MgCu2-type DyAl2: theory against experiment

Density
- calculated, r²SCAN: 5.99 g/cm³
- calculated, PBEsol: 6.08 g/cm³
- measured: 5.965 g/cm³ (X-ray density)

Net moment
- calculated, WC: 1.627 μB/atom
- calculated, PBEsol: 1.618 μB/atom
- calculated, r²SCAN: 1.639 μB/atom
- calculated, RPBE: 1.711 μB/atom
- measured: 3.317 μB (saturation moment per atom, 2 K, SQUID magnetometry)
- measured: 3.21 μB (saturation moment per atom, C15)
- measured: 3.03 μB (saturation moment per atom, C15)

Lattice constant a
- calculated, PBE: 7.851 Å
- calculated, PBEsol: 7.791 Å
- measured: 7.84 Å (Cu2Mg type)